Computed values

Crystal; Space group; System; measured; Functional; Remark; Result
TaNbSi2; R-3m; -; -; PBE; -; mean atomic volume 17 Å³/atom
Au2Se2Te; -; 2D slab; -; PBE; doubtful; WF 4.8 eV
BaNb2V2O11; R-3m; -; -; r²SCAN; -; net spin moment 0.0 μB/atom
ordered MgGe0.5Si0.5O3; R3; (0001) in-plane biaxial strain of -2.4%; -; rigid-ion Morse (force field); -; mean atomic volume 9 Å³/atom
W2MoO9; Cmmm; +1% strain applied along the [100] axis; -; PBE; -; "E(ε) − E(0) 1.501 meV atom⁻¹; axial stress under uniaxial loading (tensile positive) 3.400 GPa"
Cd5HgS6; P3m1; [0001], [11-20] shear strain component = +3.38%; -; r²SCAN; -; computed bandgap 1.0 eV
B6AlSb7; Cm; +2.4% uniaxial strain along [100], other dimensions held; -; LDA; -; computed bandgap 0.2 eV
GeReS2Se2; P3m1; -; -; rev-vdW-DF2; -; "density of states within about 0.2 eV of the Fermi energy 0.602 states/eV per atom; spin polarization P close to the Fermi level 53.20 %; maximum local spin moment 0.660 μ_B"
MgZn3O4; Amm2; -3.6% uniaxial strain along [010], other dimensions held; Mg0.25Zn0.75O (alloy, wurtzite, P63mc): band gap 3.8 eV (film, 300 K, optical absorption); HSE06@PBE; -; computed bandgap 3.0 eV
RuTi; Pm-3m; in the RuZr lattice; -; LDA; -; "density of states within about 0.2 eV of the Fermi energy 0.293 states/eV per atom; avg. Fermi velocity vF 5.343 10⁵ m/s"
RuFe3C4; R3; [11-20], [1-100] shear strain component = +2.25%; -; BLYP; -; computed bandgap 0.2 eV
CdZnSSe; Cm; -; -; PBEsol; -; mean atomic volume 24 Å³/atom
Pb3CdSe4; C2/m; -; -; WC; -; computed bandgap 0.7 eV
CaZrPd4P4; C2/m; -; -; r²SCAN; -; mean atomic volume 16 Å³/atom
rock salt LuTe; Fm-3m; -; a = 5.953 Å (NaCl type, 298 K); PBE; -; "density 9.111 g/cm3; mean nearest-neighbor separation 3.021 angstrom; lattice parameter a 6.042 angstrom; ⟨dNN⟩ (Te site, 6-fold coordination) 3.021 angstrom"
EuCa2Ge3O9; P-1; -; -; PBE+U; -; maximum local spin moment 6.730 μ_B